Simulation summary

crystal; space group; system; method; remark; result; experimental value
Al6Rh4NbTa; I4/mmm, no. 139; -; PBEsol; -; formation energy -0.80 eV per atom; -
HfCaN2; I-42d, no. 122; -; PBEsol; -; "lowest optical phonon at the zone centre (negative if imaginary) 167.1 cm⁻¹; mean electronic relative permittivity 5.923; long-wavelength refractive index (mean over directions) 2.434; birefringence (extraordinary less ordinary index) 0.050"; -
BiAg2NaBr4Cl2; P1, no. 1; -; r2SCAN; -; mean distance from Cl to its 4 nearest neighbours 2.833 Å; -
ordered GaAs0.5Sb0.5; P3m1, no. 156; -; PET-OMAD-S (machine-learned potential); -; bulk modulus 52 GPa; -
Y2CF2; P-3m1, no. 164; -; HSE06; -; calculated smallest direct gap 2.170 eV; -
Sn2La4Ca2PN; I4/mmm, no. 139; -; PBEsol; -; volume 28.1 Å³ per atom; -
Sc2SbTe; R3m, no. 160; -; HSE06; doubtful: it includes the strain energy of another functional's geometry; energy relative to the R-3m structure 47.02 meV/atom; -
OsMn2Si; F-43m, no. 216; -; r2SCAN; "not the ground state; doubtful: the run may have ended in a false, metastable or unconverged electronic or spin state"; lowest optical phonon at the zone centre (negative if imaginary) 161.9 cm⁻¹; -
BiSrRbBr6; P312, no. 149; -; optPBE-vdW; -; "shear modulus (Hill average) 4.22 GPa; Young's modulus (Hill average) 11.45 GPa; elastic constant C11 23.73 GPa; elastic constant C12 15.02 GPa; elastic constant C13 9.71 GPa"; -
Ag2GeTe2S; Cmc21; at 3 GPa; PBEsol; without LO-TO splitting; highest zone-center phonon frequency 333 cm⁻¹; -
ordered Sc0.75Al0.25N; I4/mmm, no. 139; -0.5% biaxial strain in the (001) plane; PBEsol; -; volume 10.5 Å³ per atom; -
wurtzite CdS; P63mc, no. 186; +1% uniaxial strain along [1-100]; r2SCAN; -; mean transverse strain -0.369 %; -
zincblende MgTe; -; -; PBEsol; -; volume 33.4 Å³ per atom; MgTe (P63mc): volume = 33.00 Å³/atom (diffraction)
ZnCu4Hf; F-43m, no. 216; -; HISS; -; volume 13.7 Å³ per atom; -
RhYLiP; F-43m, no. 216; -; TM; -; volume 15.2 Å³ per atom; -
zircon-type ScVO4; I41/amd; -; HSE06; -; calculated band gap 4.10 eV; optical gap = 3.49 eV (77 K, lowest band of the luminescence excitation spectrum)
HgNaCsSe2; I-4m2, no. 119; -; HSE06; -; calculated smallest direct gap 1.388 eV; -
CdSO4; Cmcm, no. 63; -; r2SCAN; -; bulk modulus 63 GPa; -
CdSb2; Pna21; -; GAM; -; mean electron effective mass 0.12 electron masses; -
CoPdAs; F-43m; -; SOGGA; -; volume 14.4 Å³ per atom; -
ZnIn2S2TeSe; P1; -; r2SCAN; -; mean distance from Te to its 3 nearest neighbours 2.737 Å; -
In2Zn5S8; I-4m2, no. 119; -; LDA; doubtful: it includes the strain energy of another functional's geometry; formation energy -0.83 eV per atom; -
ordered SiS0.5Se1.5; C2, no. 5; -; PET-OMat-S (machine-learned potential); -; formation energy -0.47 eV per atom; -
TlLi2Sb; Fm-3m, no. 225; -; r2SCAN+D3(BJ); -; volume 21.1 Å³ per atom; -
ordered Ba0.5Ca0.5S; R-3m, no. 166; -0.8% biaxial strain in the (0001) plane; r2SCAN; -; "energy relative to the unstrained cell 1.006 meV/atom; mean in-plane stress, positive in tension -0.730 GPa"; -
PtTa; Pmma, no. 51; -; TM; -; "density of states within about 0.2 eV of the Fermi level 0.790 states/eV per atom; mean Fermi velocity 3.966 10⁵ m/s"; -
RuLuRbH6; F-43m, no. 216; -; PBEsol+SOC; -; calculated band gap 2.03 eV; -
In2Ga3P4Sb; R3m; -1.6% biaxial strain in the (0001) plane; PET-MAD-S 1.6 (machine-learned potential); without LO-TO splitting; highest zone-center phonon frequency 381 cm⁻¹; -
CoVSi; P-62m, no. 189; -; PBEsol; without LO-TO splitting; highest zone-center phonon frequency 478 cm⁻¹; -
TaBa2RbO5; Immm, no. 71; -; r2SCAN; -; formation energy -2.92 eV per atom; -
ordered AlP0.5Sb0.5; R-3m, no. 166; -; BEEF-vdW; -; formation energy -0.10 eV per atom; -
Ti2SSe3; P-3m1; -; r2SCAN+rVV10; -; "lattice constant a 7.001 Å; lattice constant c 6.046 Å; density 4.719 g/cm³; mean distance to the nearest neighbour 2.496 Å"; -